Simulation summary

At the DFT-HSE06 level, K2Sn2O3 (space group #199) shows a calculated Eg (direct) of 1.79 eV and a calculated electronic band gap Eg with SOC included of 1.65 eV.
According to DFT-r2SCAN, FeGa2Se4 (space group #111) has a calculated Eg (direct) of 1.04 eV.
According to DFT-HSE06, Tl2SeS (space group #69) has a calculated Eg (direct) of 1.27 eV and a calculated electronic band gap Eg with SOC included of 0.66 eV.
According to DFT-HSE06, elpasolite Na2LiAlH6 has a calculated Eg (direct) of 3.91 eV, a crystallographic density Dx of 1.47 g/cm³ and a ΔE vs. competing phases of -7 meV/atom. Experiment gives it a density of 1.405 g/cm³.
At the DFT-HSE06 level, Ba2SrSeO6 (space group Fm-3m) shows a calculated Eg (direct) of 4.57 eV and a calculated electronic band gap Eg with SOC included of 4.57 eV.
At the DFT-HSE06 level, InAlGeS (space group #24) shows a calculated Eg (direct) of 1.56 eV and a calculated electronic band gap Eg with SOC included of 1.47 eV.
According to DFT-HSE06, BaBiO(BO3) (space group Pnma) has a calculated Eg (direct) of 5.11 eV.
According to r2SCANh, Cs6Mn3Cl14 (space group #143) has a calculated Eg (direct) of 1.34 eV, a calculated electronic band gap Eg with SOC included of 1.31 eV, a crystallographic density Dx of 2.78 g/cm³ and a ΔE vs. competing phases of 54 meV/atom.
According to DFT-HSE06, Na2ReO3 (space group #11) has a calculated Eg (direct) of 2.83 eV and a calculated electronic band gap Eg with SOC included of 2.73 eV.
According to DFT-HSE06, CdCl2 (space group R-3m) has a calculated Eg (direct) of 5.13 eV. When CdCl2 (R-3m) is measured, the band gap is 6.4 eV (single crystal, near-normal-incidence reflectance).
According to DFT-HSE06, ZnAlON (space group #29) has a calculated Eg (direct) of 3.64 eV, a crystallographic density Dx of 4.60 g/cm³ and a ΔE vs. competing phases of 13 meV/atom.
At the PBE0 level, Ca3La2Ag3RhF18 (space group #1) shows a calculated Eg (direct) of 4.98 eV, a crystallographic density Dx of 5.17 g/cm³ and a ΔE vs. competing phases of 85 meV/atom.
At the HSEsol level, Cu2HgGeTe2Se2 (space group #5) shows a calculated Eg (direct) of 0.45 eV, a crystallographic density Dx of 6.74 g/cm³ and a ΔE vs. competing phases of 14 meV/atom.
At the DFT-HSE06 level, GaAl2P3 (space group #9) shows a calculated Eg (direct) of 2.61 eV.
At the DFT-HSE06 level, As2Te2Se (space group #166) shows a calculated Eg (direct) of 0.92 eV.
At the DFT-HSE06 level, PbTiO4 (space group #109) shows a calculated Eg (direct) of 2.52 eV.
According to r2SCAN+U, NiGe(BO3)2 (space group R-3) has a calculated Eg (direct) of 4.62 eV and a calculated electronic band gap Eg with SOC included of 4.41 eV.
At the DFT-HSE06 level, LaNbO4 (space group I41/a) shows a calculated Eg (direct) of 5.85 eV. Measurements on LaNbO4 (C2/c) find an optical gap of 4.35 eV (from a fit that allows for excitons, at an unstated temperature, by diffuse reflectance, on a powder).
According to DFT-HSE06, α-BaZn2As2 has a calculated Eg (direct) of 0.78 eV and a calculated electronic band gap Eg with SOC included of 0.71 eV. Measurements on BaZn2As2 (tetragonal ThCr2Si2-type (beta), I4/mmm) find a band gap of 0.23 eV (ceramic, four-probe dc conductivity).
At the DFT-HSE06 level, La3InO6 (space group #36) shows a calculated Eg (direct) of 4.42 eV.
At the DFT-HSE06 level, InGa3O6 (space group #8) shows a calculated Eg (direct) of 3.76 eV and a crystallographic density Dx of 6.11 g/cm³. Measurements on In0.5Ga1.5O3 (alloy, monoclinic beta-Ga2O3 type (dominant), C2/m) find a band gap of 4.55 eV (film).
At the DFT-HSE06 level, RbTlS4 (space group #1) shows a calculated Eg (direct) of 2.59 eV and a calculated electronic band gap Eg with SOC included of 2.27 eV.
At the DFT-HSE06 level, NiSn(BO3)2 (space group R-3) shows a calculated Eg (direct) of 5.48 eV and a calculated electronic band gap Eg with SOC included of 5.18 eV.
According to DFT-HSE06, SrV4O9 (space group #85) has a calculated Eg (direct) of 4.02 eV, a crystallographic density Dx of 3.80 g/cm³ and a ΔE vs. competing phases of 0 meV/atom.